Calculated properties

1. NiAs-type PtSn (P63/mmc), at 2 GPa: PET-OMAD-S (machine-learned potential) (remark: without LO-TO splitting) highest optical phonon frequency at Γ 193 cm^-1
2. In2GaP2As (I-4m2): GGA-PBEsol (remark: without LO-TO splitting) highest optical phonon frequency at Γ 327 cm^-1
3. sudburyite (palladium antimonide) (P63/mmc), +1% isotropic strain within the (0001) plane: LDA density of states within about 0.2 eV of the Fermi energy 0.467 states/eV per atom, Fermi velocity averaged over the Fermi surface 7.860 10⁵ m/s, energy relative to the unstrained structure 2.225 meV/atom, average in-plane normal stress (+ tensile, − compressive) 1.586 GPa
4. MgZnSe2 (P3m1), +1% biaxial strain in the (0001) plane: GGA-PBEsol volume 25 Å³/atom
5. B1 titanium monocarbide, -0.8% isotropic strain within the (110) plane: GGA-PBEsol (remark: without LO-TO splitting) highest optical phonon frequency at Γ 563 cm^-1
6. TiSiC2 (R3m): PET-MAD-S 1.6+D3(BJ) (machine-learned potential) B0 188 GPa
7. CdPbS2 (P-4m2): r²SCAN volume 30 Å³/atom
8. tetragonal barium tungstate: optB88-vdW calculated bandgap energy 4.6 eV
9. Hf2TaC2N (P-3m1): GGA-PBEsol (remark: without LO-TO splitting) highest optical phonon frequency at Γ 658 cm^-1
10. gallium antimonide: PBEsol on HSE06 bands+SOC spherically averaged electron mobility μn (300 K) 34180 cm²/Vs, electron mobility along the stress direction at room temperature 34180 cm²/Vs, average electron mobility perpendicular to the stress at room temperature 34180 cm²/Vs, μp at room temperature (isotropic average) 937.7 cm²/Vs, μp (∥ stress, 300 K) 937.7 cm²/Vs, average hole mobility perpendicular to the stress at room temperature 937.7 cm²/Vs; vs experimental value: electron mobility = 5000 cm²/(V s) (295 K), hole mobility = 0.085 m²/(V s) (300 K, pure)
11. La-Rh-Ga compound LaRhGa3 (I4mm): PET-OMat-S (machine-learned potential) single-crystal elastic constant C44 27.94 GPa, ν (Hill average) 0.364, speed of sound (longitudinal, polycrystalline) 3.833 km/s, transverse acoustic velocity vT in polycrystalline form 1.773 km/s, Debye temperature ΘD from the average sound velocity 218.2 K
12. PtTe2 (P-3m1): GGA-PBEsol single-crystal elastic constant C13 41.29 GPa, single-crystal elastic constant C33 67.29 GPa, single-crystal elastic constant C44 39.25 GPa, ν (Hill average) 0.256, speed of sound (longitudinal, polycrystalline) 3.417 km/s, transverse acoustic velocity vT in polycrystalline form 1.958 km/s